Simulation summary

PBE+D3(BJ) gives ZrPt3S4Se4 [P3m1] a density of 7.887 g/cm³, a mean distance to the nearest neighbour of 2.489 Å, a lattice constant a of 3.660 Å, a lattice constant c of 20.34 Å and a mean distance from the Pt site to its 6 nearest neighbours of 2.457 Å.
As measured, ZnSe (F-43m) has a density of 5.26 g/cm³ (300 K). PBE+D3(BJ) predicts that ZnSe [Fm-3m] has a density of 6.514 g/cm³, a mean distance to the nearest neighbour of 2.640 Å, a lattice constant a of 5.280 Å and a shortest distance from Zn to another atom of 2.640 Å.
rev-vdW-DF2 gives Sn7ZnS8 [Cm] a density of 4.915 g/cm³, a mean distance to the nearest neighbour of 2.561 Å, a lattice constant a of 5.842 Å, a lattice constant b of 5.716 Å, a lattice constant c of 23.38 Å and a β of the conventional cell of 93.86 °.
When NaBiO3 (R-3) is measured, the density is 6.5 g/cm³ (given as relative density) and a = 5.56, c = 16.02 Å (diffraction). PBEsol predicts that ilmenite sodium bismuthate [R-3] has a density of 6.403 g/cm³, a mean distance to the nearest neighbour of 2.157 Å, a lattice constant a of 5.606 Å, a lattice constant c of 16.01 Å and a mean distance from the Na site to its 3 nearest neighbours of 2.356 Å.
When AgBr (Fm-3m) is measured, the density is 6.47 g/cm³ (single crystal, 293 K) and a = 5.774 Å (fcc). PBEsol gives rock-salt silver bromide [Fm-3m] a density of 6.832 g/cm³, a mean distance to the nearest neighbour of 2.836 Å, a lattice constant a of 5.673 Å and a mean distance from the Br site to its 6 nearest neighbours of 2.836 Å.
PBEsol gives Cr6AlSiC4 [P-6m2] a density of 5.803 g/cm³, a mean distance to the nearest neighbour of 2.059 Å, a lattice constant a of 2.851 Å, a lattice constant c of 16.87 Å and a mean distance from the Cr site to its first shell of neighbours of 1.983 Å.
PBE gives Ca2Cd3Si [R-3m] a density of 5.114 g/cm³, a mean distance to the nearest neighbour of 3.085 Å, a lattice constant a of 5.809 Å, a lattice constant c of 14.85 Å and a mean distance from the Cd site to its 6 nearest neighbours of 2.933 Å.
PBEsol gives K3Ca2Cl7 [I4/mmm] a density of 2.020 g/cm³, a mean distance to the nearest neighbour of 2.792 Å, a lattice constant a of 5.296 Å, a lattice constant c of 26.13 Å and a mean distance from the K site to its first shell of neighbours of 3.607 Å.
PBEsol gives MgPb2ZnTe4 [Pm] (at a pressure of 3 GPa) a density of 7.741 g/cm³, a mean distance to the nearest neighbour of 2.926 Å and a mean distance from the Pb site to its 4 nearest neighbours of 3.152 Å.
PBE predicts that Cu3AuCl4 [I4/mmm] has a density of 5.890 g/cm³, a mean distance to the nearest neighbour of 2.536 Å, a lattice constant a of 5.177 Å, a lattice constant c of 11.14 Å and a mean distance from the Cu site to its 6 nearest neighbours of 2.625 Å.
PBEsol predicts that InAlSn4O2 [P-6m2] has a density of 6.352 g/cm³, a mean distance to the nearest neighbour of 2.634 Å, a lattice constant a of 3.243 Å, a lattice constant c of 18.62 Å and a mean distance from the O site to its 6 nearest neighbours of 2.712 Å.
In the lab, MgSc (Pm-3m) shows a = 3.597 Å (CsCl type, 298 K). PBEsol predicts that B2 MgSc [Pm-3m] (started as Pmma) has a density of 2.541 g/cm³, a mean distance to the nearest neighbour of 3.086 Å, a lattice constant a of 3.564 Å and a shortest distance from Sc to another atom of 3.086 Å.